HSE06 gives In2BiS (space group R-3m) (remark: doubtful: it relaxed to a cell whose proportions differ from the given one's by over 8%) a density of states within about 0.2 eV of the Fermi level of 0.359 states/eV per atom, a mean Fermi velocity of 9.622 10⁵ m/s, a shear modulus (Hill average) of 11.52 GPa, a Young's modulus (Hill average) of 32.24 GPa, an elastic constant C11 of 66.74 GPa and an elastic constant C12 of 46.73 GPa.

PBEsol+SOC predicts that CuMnAs (space group P4/nmm) (-1% biaxial strain in the (001) plane) (remark: not the ground state) has a density of states within about 0.2 eV of the Fermi level of 0.629 states/eV per atom, a largest spin moment on one atom of 2.682 μB and a largest orbital moment on one atom, in size of 0.014 μB. In the lab, CuMnAs (tetragonal Cu2Sb type, P4/nmm) shows an ordered moment of 3.6 μB (film, for Mn, 300 K, neutron diffraction).

PBEsol predicts that Zr4ZnInN2 (space group P-6m2) (lattice parameters set to Ti4ZnInN2 values) has a density of states within about 0.2 eV of the Fermi level of 0.420 states/eV per atom.

r2SCAN+SOC predicts that InGa2AlN2As2 (space group Pm) has a density of states within about 0.2 eV of the Fermi level of 0.120 states/eV per atom.

HSE06 gives ScCo2Sn (space group Fm-3m) (+3% (001) biaxial strain) a density of states within about 0.2 eV of the Fermi level of 0.445 states/eV per atom, a spin polarisation near the Fermi level of -55.64 % and a largest spin moment on one atom of 1.852 μB. As measured, unstrained ScCo2Sn (Fm-3m) has an ordered moment of 0.55 μB (for Co, magnetization at 5 K).

PBEsol gives AgCu5 (space group Pmmm) a density of states within about 0.2 eV of the Fermi level of 0.290 states/eV per atom.

r²SCAN gives Ti2PdAl3 (space group R-3m) a density of states within about 0.2 eV of the Fermi level of 0.483 states/eV per atom, a spin polarisation near the Fermi level of -9.81 % and a largest spin moment on one atom of 0.988 μB.

r2SCAN+SOC gives Ba4AuGa (space group P4/mmm) (remark: doubtful) a density of states within about 0.2 eV of the Fermi level of 1.030 states/eV per atom.